formula; symmetry; theory; result; experiment
Al2 Cu2 S3 Te1; #5; Boltzmann equation in r2SCAN; "fraction of the phonon thermal conductivity carried by interband tunneling at 300 K (r2SCAN BTE) 2.06 %; max-to-min anisotropy ratio of the phonon thermal conductivity at 300 K from r²SCAN BTE calculations 1.26; smallest eigenvalue of the κL tensor at 300 K (r2SCAN-BTE) 5.03 W/(m K); mean relative phonon linewidth at 300 K (r2SCAN) 3.2 %; average κL at 300 K (BTE, r2SCAN) 5.76 W/(m K)"; -
Mo1 S1 Te1; #164; Boltzmann equation in r2SCAN+D4; "fraction of the phonon thermal conductivity carried by interband tunneling at 300 K (r2SCAN BTE) 0.00 %; average κL at 300 K (BTE, r2SCAN) 29.22 W/(m K); mean fractional phonon linewidth ⟨Γ/ω⟩ at T = 300 K from vdW-corrected r²SCAN 0.3 %; lattice thermal conductivity along the least conductive direction at 300 K (dispersion-corrected r2SCAN) 1.47 W/(m K); max-to-min anisotropy ratio of the phonon thermal conductivity at 300 K from r²SCAN BTE calculations 29.35"; -
ternary skutterudite Rh2Ge3S3; R-3; Boltzmann equation in r2SCAN; "fraction of the phonon thermal conductivity carried by interband tunneling at 300 K (r2SCAN BTE) 2.00 %; max-to-min anisotropy ratio of the phonon thermal conductivity at 300 K from r²SCAN BTE calculations 1.02; smallest eigenvalue of the κL tensor at 300 K (r2SCAN-BTE) 12.36 W/(m K); mean phonon Γ/ω at 300 K (r2SCAN BTE) 0.60 %; average κL at 300 K (BTE, r2SCAN) 12.46 W/(m K)"; -
corundum-type In2O3; R-3c; Boltzmann equation in r2SCAN; "fraction of the phonon thermal conductivity carried by interband tunneling at 300 K (r2SCAN BTE) 1.91 %; max-to-min anisotropy ratio of the phonon thermal conductivity at 300 K from r²SCAN BTE calculations 1.01; smallest eigenvalue of the κL tensor at 300 K (r2SCAN-BTE) 15.96 W/(m K); mean phonon Γ/ω at 300 K (r2SCAN BTE) 1.82 %; lattice thermal conductivity (κxx + κyy + κzz)/3 at 300 K in r2SCAN 16.0 W/(m K)"; In2O3 (Ia-3): thermal conductivity = 13.1 W/(m K) (300 K)
Ga1 In3 O6; #148; Boltzmann equation in r2SCAN; "fraction of the phonon thermal conductivity carried by interband tunneling at 300 K (r2SCAN BTE) 5.26 %; max-to-min anisotropy ratio of the phonon thermal conductivity at 300 K from r²SCAN BTE calculations 1.19; smallest eigenvalue of the κL tensor at 300 K (r2SCAN-BTE) 10.47 W/(m K); mean phonon Γ/ω at 300 K (r2SCAN BTE) 1.96 %; lattice thermal conductivity (κxx + κyy + κzz)/3 at 300 K in r2SCAN 11.79 W/(m K)"; -
In1 Li1 Te2; #122; Boltzmann equation in r2SCAN+rVV10; "fraction of the phonon thermal conductivity carried by interband tunneling at 300 K (r2SCAN BTE) 1.55 %; max-to-min anisotropy ratio of the phonon thermal conductivity at 300 K from r²SCAN BTE calculations 1.33; smallest eigenvalue of the κL tensor at 300 K (r2SCAN-BTE) 3.96 W/(m K); mean phonon Γ/ω at 300 K (r2SCAN BTE) 1.33 %; isotropically averaged lattice contribution to the thermal conductivity at 300 K (vdW-corrected r2SCAN) 4.4 W/(m K)"; -
wurtzite-derived Mg2PN3; -; Boltzmann equation in r2SCAN; "fraction of the phonon thermal conductivity carried by interband tunneling at 300 K (r2SCAN BTE) 1.52 %; max-to-min anisotropy ratio of the phonon thermal conductivity at 300 K from r²SCAN BTE calculations 1.40; smallest eigenvalue of the κL tensor at 300 K (r2SCAN-BTE) 22.46 W/(m K); mean phonon Γ/ω at 300 K (r2SCAN BTE) 0.90 %; lattice thermal conductivity (κxx + κyy + κzz)/3 at 300 K in r2SCAN 27.47 W/(m K)"; -
B2 O6 Sr3; #167; Boltzmann equation in r2SCAN; "fraction of the phonon thermal conductivity carried by interband tunneling at 300 K (r2SCAN BTE) 35.00 %; max-to-min anisotropy ratio of the phonon thermal conductivity at 300 K from r²SCAN BTE calculations 1.13; smallest eigenvalue of the κL tensor at 300 K (r2SCAN-BTE) 1.25 W/(m K); mean phonon Γ/ω at 300 K (r2SCAN BTE) 4.50 %; lattice thermal conductivity (κxx + κyy + κzz)/3 at 300 K in r2SCAN 1.36 W/(m K)"; -
ErGeH; Cmcm; Boltzmann equation in r2SCAN+rVV10; "fraction of the phonon thermal conductivity carried by interband tunneling at 300 K (r2SCAN BTE) 0.64 %; mean phonon Γ/ω at 300 K (r2SCAN BTE) 1.15 %"; -
Hf1 Mg1 O3; #161; Boltzmann equation in r2SCAN; "fraction of the phonon thermal conductivity carried by interband tunneling at 300 K (r2SCAN BTE) 2.29 %; max-to-min anisotropy ratio of the phonon thermal conductivity at 300 K from r²SCAN BTE calculations 1.20; lowest directional κL at 300 K (r2SCAN) 11.34 W/(m K); mean phonon Γ/ω at 300 K (r2SCAN BTE) 1.33 %; average κL at 300 K (BTE, r2SCAN) 12.07 W/(m K)"; -
Gd1 Te3; #63; Boltzmann equation in r2SCAN+rVV10; "fraction of the phonon thermal conductivity carried by interband tunneling at 300 K (r2SCAN BTE) 3.99 %; mean phonon Γ/ω at 300 K (r2SCAN BTE) 1.18 %"; -
Rh3 Si5; #14; Boltzmann equation in r2SCAN; "fraction of the phonon thermal conductivity carried by interband tunneling at 300 K (r2SCAN BTE) 5.64 %; mean phonon Γ/ω at 300 K (r2SCAN BTE) 0.75 %"; -
Bi1 La1 O6 Sr2; #14; Boltzmann equation in r2SCAN+rVV10; "fraction of the phonon thermal conductivity carried by interband tunneling at 300 K (r2SCAN BTE) 21.02 %; lattice thermal conductivity anisotropy κ_max/κ_min at 300 K (dispersion-corrected r2SCAN) 1.13; lattice thermal conductivity along the least conductive direction at 300 K (dispersion-corrected r2SCAN) 2.00 W/(m K); mean fractional phonon linewidth ⟨Γ/ω⟩ at T = 300 K from vdW-corrected r²SCAN 4.1 %; average κL at 300 K (BTE, r2SCAN) 2.10 W/(m K)"; -
O1 V8; #136; Boltzmann equation in r2SCAN; "fraction of the phonon thermal conductivity carried by interband tunneling at 300 K (r2SCAN BTE) 1.34 %; mean relative phonon linewidth at 300 K (r2SCAN) 0.3 %"; -
K1 Na2 Sb1; #225; Boltzmann equation in r2SCAN; "fraction of the phonon thermal conductivity carried by interband tunneling at 300 K (r2SCAN BTE) 12.13 %; max-to-min anisotropy ratio of the phonon thermal conductivity at 300 K from r²SCAN BTE calculations 1.00; smallest eigenvalue of the κL tensor at 300 K (r2SCAN-BTE) 1.25 W/(m K); mean relative phonon linewidth at 300 K (r2SCAN) 5.4 %; average κL at 300 K (BTE, r2SCAN) 1.25 W/(m K)"; -
Lu1 O6 Sb1 Sn1; #149; Boltzmann equation in r2SCAN; "fraction of the phonon thermal conductivity carried by interband tunneling at 300 K (r2SCAN BTE) 1.16 %; max-to-min anisotropy ratio of the phonon thermal conductivity at 300 K from r²SCAN BTE calculations 1.20; smallest eigenvalue of the κL tensor at 300 K (r2SCAN-BTE) 12.83 W/(m K); mean phonon Γ/ω at 300 K (r2SCAN BTE) 0.85 %; average κL at 300 K (BTE, r2SCAN) 14.50 W/(m K); average lattice thermal conductivity at 300 K for a grain size of 20 nm (r2SCAN) 4.4 W/(m K)"; -